crystal	symmetry	case	experiment	method	result
triclinic vanadium molybdenum oxide (V2Mo2O11)	P-1	-	-	HSE	calculated direct gap Eg^dir 2.53 eV
orthorhombic praseodymium nickel hydride (PrNiH3)	Cmcm	compare: mixture	-	RPBE against the same mixture	RPBE energy relative to the mixture of competing phases 45 meV/atom
Cu grown on Pd(100) at 250 K with a deposition rate of 0.002 ML/s	-	-	-	PBE hop and exchange barriers with kinetic Monte Carlo	fraction of atoms incorporated into the seed layer by exchange 0.0 %
tetragonal potassium copper selenide (KCu2Se2)	I4/mmm	no spin	KCu2Se2 (Fmmm): volume 21.91 Å³/atom (diffraction)	GGA-PBE	V/N 22.1 A^3/atom
trigonal manganese bromide (MnBr2)	P-3m1	-	density 4.385 g/cm³ (298 K, specific gravity 25/4 C), cohesive energy 3.09 eV per atom (heats of formation)	r²SCAN+rVV10	D_calc 4.49 g/cm³; cohesive energy of the solid 3.36 eV/atom
cubic thallium selenide (TlSe)	Fm-3m	-	TlSe (tetragonal, I4/mcm): band gap 0.73 eV (single crystal, indirect, optical absorption)	GGA-PBE	calculated bandgap 0.00 eV
tetragonal SrIr2Al4 intermetallic	I4/mcm	-	-	r²SCAN	ΔHf -0.80 eV/atom
trigonal Ac2BrF5	P-3	-	-	r²SCAN	V/N 18.8 A^3/atom
Ni5Cu2	C2/m	(001) surface	-	learned potential, on a structure that it relaxed and DFT didn't	MLIP adsorption energy of H (MLIP-relaxed structure, no DFT relaxation) -0.39 eV; adsorption energy of OH predicted by a machine-learned interatomic potential on its own optimized structure, with no DFT optimization -0.15 eV; MLIP-predicted ΔE_H* − ΔE_OH* on a structure relaxed with the MLIP only -0.24 eV
orthorhombic KMoO2(PO4)	Fddd	-	-	r²SCAN	V/N 14.8 A^3/atom
La3Te2I2	R-3m	-	-	vdW-DF3-opt2	total magnetic moment per atom 0.00 μB/atom
tetragonal CaSO4	I4_1/a	-	CaSO4 (insoluble form, Cmcm): formation enthalpy -1434.1 kJ/mol, or -2.4773 eV/atom (298 K)	r²SCAN	ΔHf -2.34 eV/atom